When Mg3FeF8 [Cmmm, #65] is calculated with DFT-PBEsol, the shear modulus (Hill average) is 38.96 GPa, the Young's modulus (Hill average) is 103.7 GPa and the largest spin moment on one atom is 3.555 μB.
We ran DFT-PBE on GeHfO4 [Cmmm, #65] (ε_[001] = -1.6%, uniaxial) and found that its volume is 11.3 Å³ per atom. In experiments on unstrained GeHfO4 (I41/a), the volume is 10.34 Å³/atom (diffraction).
When HfSSe [P-3m1, #164] is calculated with optB88-vdW, the volume is 24.2 Å³ per atom.
We ran DFT (LDA) on ordered MoSe0.75Te1.25 [Pm, #6] (biaxially strained by -2% in the (001) plane) (remark: doubtful) and found that its hole mass (harmonic mean over directions) is 1.603 m_e.